At the DFT (LDA) level, RuNiCu$_2$ (P4/mmm) (remark: doubtful: it includes the strain energy of another functional's geometry) shows an enthalpy of formation of 0.32 eV/atom.
According to DFT (PBE), an atomically thin sheet of ZnSc$_2$S$_4$ (lattice parameters set to ZnAl$_2$S$_4$ values) (remark: doubtful) has an E$_{vac}$ − E$_F$ of 6.78 eV.
According to DFT (PBEsol), RbLiMgF$_4$ (P4/mmm) (at 8 GPa) has a volume change of -13.93 %.
According to PBE0@PBE, ordered In$_{0.75}$Ga$_{0.25}$P (P-43m) (ε_[111] = -3%, uniaxial) has a computed E$_g$ of 2.21 eV. Experiment gives In0.75Ga0.25P (P63mc) a band gap of 1.6 eV (nanostructure, 10 K, photoluminescence assigned to band-to-band emission).
At the DFT (PBEsol) level, TaMoGeSi$_3$ (Amm2) (-1.5% equibiaxial strain in (001)) shows a volume per atom of 13.9 Å^3/atom.
At the GW (G0W0@PBE) level, Cs$_2$Se (P6$_3$/mmc) shows a computed E$_g$ of 3.19 eV.
According to hybrid DFT (HSE06), ordered AlSb$_{0.25}$P$_{0.75}$ (P-43m) has a computed E$_g$ of 1.20 eV.
At the PET-OMAD-S (machine-learned potential) level, Sn$_2$SbBr (P-6m2) (lattice parameters set to Sn$_2$SbCl values) shows an elastic stiffness coefficient c$_{44}$ of 29.71 GPa, a Hill-averaged Poisson ratio of 0.386, a polycrystalline longitudinal sound velocity of 3.184 km/s, an isotropic aggregate V$_S$ of 1.372 km/s and a Debye temperature from elastic wave velocities of 149.5 K.
According to PET-OMat-S (machine-learned potential), Ba$_3$PBi (P-6m2) has a volume per atom of 50.3 Å^3/atom.
According to DFT (LDA), RhCo2Ni (P3m1) has a net magnetic moment μ of 1.16 μB per atom.
According to GFN1-xTB (tight binding), hexagonal Mo3ReS8 (P-6m2, hexagonal) (remark: doubtful: it relaxed to a cell whose proportions differ from the given one's by over 8%; without LO-TO splitting) has a highest optical phonon frequency at Γ of 403 1/cm.
At the DFT (PBEsol) level, ScInO$_3$ (R32) shows an enthalpy of formation of -2.62 eV/atom.